Q: What does r2SCAN+rVV10 give for Na<sub>2</sub>NiO<sub>2</sub> in Immm?
A: The calculated E<sub>g</sub> (direct) is 1.75 eV.

In the lab, BaU2O7 (I41/amd) shows a formation enthalpy of -3237.2 kJ/mol, or -3.3551 eV/atom (298.15 K, solution calorimetry).
Task: estimate the r2SCAN result for BaU2O7 in I41/amd.
Answer: formation energy from the elements -3.4 eV per atom

Task: estimate the r2SCAN result for LuNi<sub>2</sub>B<sub>2</sub>C in I4/mmm.
Answer: modulus of rigidity (G) 83.6 GPa and Young's modulus of elasticity 221 GPa

When PrN (Fm-3m) is measured, the formation enthalpy is -327 kJ/mol, or -1.69 eV/atom (rock salt).
Q: What does r2SCAN give for NaCl-type PrN?
A: The formation energy from the elements is -1.5 eV per atom.

Task: estimate the PBE result for wurtzite MgS in P63mc.
Answer: calculated energy band gap 3.4 eV

Q: What does r2SCAN give for Na<sub>3</sub>Fe<sub>2</sub>N<sub>4</sub> in P-1?
A: The maximum magnetic moment on an individual atom is 2.22 μ_B and the saturation magnetisation μ_0M_s is 0.00 T.

Task: estimate the r2SCAN result for Ni<sub>2</sub>CoTeO<sub>6</sub> in R3.
Answer: magnetic moment 0.3 μ_B/atom

Q: What does PBE give for LuScO<sub>3</sub> in R3c?
A: The density is 6.95 g cm⁻³, the energy above the convex hull of competing phases is 41 meV atom⁻¹ and the E<sub>coh</sub> is 7.03 eV per atom.

Q: What does r2SCAN+rVV10 give for InI2Br in C2/m?
A: The density is 4.37 g cm⁻³, the energy above the convex hull of competing phases is 73 meV atom⁻¹ and the E<sub>coh</sub> is 2.40 eV per atom.

Q: What does r2SCAN give for Hf<sub>2</sub>ZrO<sub>6</sub> in Pmn2<sub>1</sub>?
A: The magnetic moment is 0.0 μ_B/atom.

Q: What does PBE give for Cs<sub>2</sub>TeI<sub>6</sub> in Fm-3m?
A: The volume per atom is 49 Å³ per atom.

Measurements on TlF (Pbcm) find a formation enthalpy of -324.7 kJ/mol (298 K).
Task: estimate the PBE result for TlF in Cmcm.
Answer: formation energy from the elements -1.7 eV per atom

Q: What does r2SCAN+U+rVV10 give for CoReCl6 in P312?
A: The formation energy from the elements is -0.9 eV per atom.

Task: estimate the r2SCAN+U result for MnRuF<sub>6</sub> in R-3.
Answer: density 4.24 g cm⁻³ and energy above the convex hull of competing phases -61 meV atom⁻¹

Task: estimate the r2SCAN+U result for perovskite SmMnO<sub>3</sub> (remark: 4f moments left out).
Answer: magnetic moment 0.8 μ_B/atom

Measurements on Ag2O (Pn-3m) find a formation enthalpy of -31.05 kJ/mol (298.15 K).
Task: estimate the PBE result for Ag2O in P3121.
Answer: formation energy from the elements 0.0 eV per atom

Task: estimate the r2SCAN result for NaYCu2O4 in P4/mmm.
Answer: magnetic moment 0.0 μ_B/atom

Task: estimate the r2SCAN result for Lu<sub>3</sub>HgN in Pm-3m.
Answer: formation energy from the elements -1.1 eV per atom

Task: estimate the r2SCAN+rVV10 result for Hg<sub>4</sub>AsI<sub>5</sub> in Cmce.
Answer: formation energy from the elements -0.3 eV per atom

Task: estimate the PBE result for Rb<sub>2</sub>PbO<sub>3</sub> in Cmcm.
Answer: magnetic moment 0.0 μ_B/atom

Task: estimate the vdW-DF3-opt2 result for InSe in C2/m.
Answer: volume per atom 32 Å³ per atom

Task: estimate the PBEsol+DMFT at 600 K with a fixed double counting, paramagnetic result for La<sub>2</sub>Fe<sub>5</sub>Ni<sub>12</sub> in R-3m (double counting: fixed, kelvin: 600).
Answer: band gap of the paramagnetic state from DMFT 0.0 eV, largest dynamically screened local magnetic moment along a single axis in the paramagnetic phase (DMFT) 2.2 μ_B and largest instantaneous local magnetic moment along one axis from DMFT 2.55 μ_B

Task: estimate the PBE result for YbAuIn in P-62m.
Answer: magnetic moment 0.0 μ_B/atom

Task: estimate the PBE result for DyIr2Sb in P63/mmc.
Answer: density 14.10 g cm⁻³ and density of states at the Fermi level 0.72 per eV per atom

Q: What does r2SCAN give for MgMnFe<sub>2</sub>As<sub>2</sub> in P4mm?
A: The maximum magnetic moment on an individual atom is 4.09 μ_B, the saturation magnetisation μ_0M_s is 0.13 T, the abs(P(E<sub>F</sub>)) is 62 % and the FM stabilisation energy against the most favourable competing order is -122 meV per magnetic atom.

Q: What does r2SCAN give for LiBO2 in P41212?
A: The B<sub>0</sub> is 166 GPa.

Task: estimate the r2SCAN+D4 result for AlN<sub>2</sub>Cl<sub>3</sub> in P6<sub>3</sub>mc.
Answer: min. optical phonon freq. (Γ point) 23 cm^-1 and highest zone-centre phonon wavenumber with the longitudinal-optical (LO) correction 2425 cm^-1

Task: estimate the r2SCAN result for NaMoF<sub>4</sub> in C2/c.
Answer: Debye sound velocity 2.63 km s⁻¹, maximum sound velocity over all directions 4.92 km s⁻¹, minimum acoustic velocity v<sub>min</sub> over all propagation directions 1.88 km s⁻¹, polycrystalline acoustic impedance 17.4 MRayl and amorphous limit of the lattice thermal conductivity at room temperature from the Cahill model 0.83 W/(m·K)

Experiment gives SnCl2 (Pnma) a volume of 26.49 Å³/atom (diffraction).
Task: estimate the r2SCAN+rVV10 result for SnCl<sub>2</sub> in P6<sub>3</sub>/m.
Answer: volume per atom 27 Å³ per atom

Task: estimate the r2SCAN result for K<sub>3</sub>Sb<sub>2</sub>(NO<sub>3</sub>)<sub>2</sub>F<sub>7</sub> in C2/m.
Answer: formation energy from the elements -1.9 eV per atom

Q: What does G0W0@r2SCAN (with r2SCAN's spin-orbit coupling added) give for Ir<sub>3</sub>TeBr<sub>7</sub> in Cm?
A: The calculated lowest direct G₀W₀ quasiparticle gap including SOC is 2.06 eV and the calculated G₀W₀+SOC gap difference E<sub>g</sub>(direct) − E<sub>g</sub>(fundamental) is 0.01 eV.

Task: estimate the r2SCAN result for Sr<sub>2</sub>BeCrN<sub>4</sub> in Cmc2<sub>1</sub>.
Answer: formation energy from the elements -1.1 eV per atom